Computed values

compound & symmetry & case & experimental value & method & remark & mean atomic volume [Å3/atom] \\
\hline
lead(II) sulfide & P6$_3$mc, #186 & biaxial ε$_∥$ = +1%, (0001) plane & unstrained PbS (Fm-3m): volume 25.98 Å³/atom (200 K, diffraction) & r²SCAN+rVV10 & - & 29.6 \\
Lu$_3$ScSb$_4$ & Pm$\bar{3}$m, #221 & under uniaxial strain of +1.5% in the [111] direction & - & PET-OMAD-S+D3(BJ) (machine-learned potential) & - & 25.5 \\
tin(IV) nitride & Pnma, #62 & - & - & GAM & - & 13.7 \\
BaSrLuFeO$_6$ & F$\bar{4}$3m, #216 & - & - & GGA-PBEsol & - & 12.8 \\
Sn3Ge4Si3 & Imm2 & +1.5% biaxial strain in the (001) plane & - & SevenNet-0 (machine-learned potential) & - & 26.4 \\
TaNiPt & C2/m, #12 & external pressure of 3 GPa & - & CHGNet 0.3.0 (machine-learned potential) & - & 14.6 \\
ordered Hg$_{0.125}$Cd$_{0.875}$S$_{0.75}$Se$_{0.25}$ & P3m1, #156 & - & - & Stillinger-Weber (force field) & - & 25.6 \\
ordered Ge$_{0.5}$Si$_{3.5}$C & R3m, #160 & biaxial ε$_∥$ = -1%, (11$\bar{2}$0) plane & - & GGA-PBEsol & - & 16.0 \\
antimony(V) oxide & Cmmm, #65 & - & Sb2O5 (C2/c): volume 11.37 Å³/atom (diffraction) & SevenNet-0 (machine-learned potential) & - & 14.1 \\
MoIr$_2$Co & Ama2, #40 & - & - & PET-OMat-S (machine-learned potential) & - & 13.8 \\
Li2Au2SeS & C2/m & +0.5% biaxial strain in the (010) plane & - & r²SCAN & - & 23.6 \\
HfPd$_4$Al$_3$ & R$\bar{3}$m, #166 & - & - & GGA-PBEsol & - & 15.1 \\
ordered ZnSe$_{0.5}$S$_{0.25}$Te$_{0.25}$ & I$\bar{4}$2m, #121 & - & - & PET-OMat-S (machine-learned potential) & - & 24.1 \\
LaFeGa5 & P4/mmm & - & - & PET-OMat-S (machine-learned potential) & not the ground state & 19.1 \\
Ti$_6$PtIn & Pm$\bar{3}$, #200 & - & - & SCAN+rVV10 & - & 16.5 \\
Zr$_5$TaSiC$_3$ & P3m1, #156 & - & - & GGA-PBEsol & - & 16.1 \\
L12 Mn3Ge & Pm-3m & +1.6% biaxial strain in the (111) plane & - & r²SCAN & - & 13.9 \\
AuIn & Pnma, #62 & under uniaxial strain of +1.2% in the [100] direction & - & r²SCAN+SOC & - & 21.1 \\
TaTiNbMo$_5$ & I4mm, #107 & - & - & optPBE-vdW & - & 16.4 \\
calcium pyroniobate & C2/m, #12 & - & Ca2Nb2O7 (Pna21): volume 12.73 Å³/atom (293 K, diffraction) & GGA-PBEsol & - & 15.8 \\
Pd2Bi & Cmc21 & - & - & HSEsol & - & 18.2 \\
ordered Cu$_2$Zn$_{0.5}$Hg$_{0.5}$SnSe$_3$Te & Cm, #8 & under uniaxial strain of +3% in the [010] direction & - & GGA-PBEsol & - & 25.0 \\
Zr$_3$Sn$_3$Ta$_2$N$_2$ & Fmmm, #69 & - & - & HISS & - & 18.0 \\
RhPd$_3$ & C2/m, #12 & - & - & GGA-PBEsol & - & 14.3 \\
BaMnAlIn$_2$ & P4/mmm, #123 & - & - & GGA-PBEsol & - & 24.2 \\
Se$_2$O & C2, #5 & - & - & rev-vdW-DF2 & - & 19.0 \\
face-centered cubic argon & - & - & - & LDA & - & 30.1 \\
Sc2C & P-3m1 & -1.5% biaxial strain in the (0001) plane & - & LDA & - & 16.6 \\
LiLuCl$_4$ & I4$_1$/a, #88 & - & - & GGA-PBEsol & - & 21.3 \\
MgSc$_4$InC$_2$ & P$\bar{6}$m2, #187 & - & - & PET-OMat-S (machine-learned potential) & - & 19.2 \\
V6AlSn & P3 & - & - & GGA-PBEsol & - & 14.1 \\
Ba5TaSb3O15 & P3m1 & - & - & GGA-PBEsol & - & 14.2 \\